HPbOI, sheet | HSE | ionization potential 6.31 eV
intermetallic ZnAl (P4/nmm, No. 129) | r²SCAN | energy of formation 0.03 eV per atom
CuAgCr2Sn2Se8 (Imm2, No. 44) | GAM | density of states within about 0.4 eV of the Fermi level 0.272 states/eV per atom | spin polarisation near the Fermi level 28.23 % | largest spin moment on one atom 3.414 μB | energy of mixing from CuCrSnSe4 and AgCrSnSe4 in the Imma structure 4.769 meV/atom
barium calcium ruthenium oxide Ba2CaRuO6 (Fm-3m, No. 225) | LDA (remark: not the ground state; doubtful) | volume 13.8 Å³ per atom
cesium manganese chloride CsMnCl3 (R3m, No. 160) | BEEF-vdW | largest spin moment on one atom 4.475 μB
ordered Cd0.8Hg0.2S0.6Te0.4(010) surface (Cm, No. 8), 6.5 Å thick film | BLYP | ionization potential 5.04 eV
Ni3Ti-type TiPd3, lithium at the palladium position (site 2 of 2), on 1 of 36 sublattice sites | r²SCAN | lattice constant a 5.504 Å | lattice constant c 8.998 Å | mean distance from the doped site to its 12 nearest neighbours 2.742 Å | change in volume per atom -0.175 %
NbMoSn2S8 (Pmm2), Ti substituting for Sn (site 2 of 2), 1 in 4 | r2SCAN+rVV10 | lattice constant a 3.390 Å | lattice constant b 12.16 Å | lattice constant c 6.018 Å | mean distance from the doped site to its 6 nearest neighbours 2.498 Å | change in volume per atom -2.736 %
titanium platinum carbide Ti3PtC2 (P6_3/mmc, No. 194), neutral vacant titanium site (3-fold site), 48-atom supercell | r²SCAN | density of states within about 0.4 eV of the Fermi level 0.493 states/eV per atom
SbSe2, Bi substituting for Se (3-fold site) in a sheet, 1 in 48 | LDA (remark: doubtful) | work function 5.09 eV
ZnLuGaSeTe3 (P1, No. 1) | HSE | lattice constant a 5.957 Å | lattice constant b 5.991 Å | lattice constant c 7.646 Å | density 5.587 g/cm³ | mean distance to the nearest neighbour 2.574 Å | mean distance from Ga to its 4 nearest neighbours 2.591 Å
ErAg2In (Fm-3m), (110) surface, 9.7 Å film | GGA-PBEsol | net moment 0.62 μB per atom
calcium copper nickel arsenide Ca2Cu3NiAs4 (P-4m2, No. 115), neutral copper-on-calcium antisite, 30-atom supercell | GGA-PBEsol | density of states within about 0.4 eV of the Fermi level 0.388 states/eV per atom
Fr4TeO5 (I4, No. 79) | HSE | computed widest gap near the Fermi level 2.891 eV | computed gap between filled and empty levels 2.891 eV
nickel chloride NiCl2 (P6_3mc, No. 186), sheet, 1L | GW (G0W0 from r2SCAN) | computed band gap 5.62 eV [expt.: bulk NiCl2 (R-3m): band gap = 4.7 eV (single crystal, 100 K, photoconductivity)]
ordered In0.25Ga0.75, (100) film, ~8 Å thick ({110} of the parent tetragonal lattice), outermost Ga replaced by Sn | HISS | work function 4.26 eV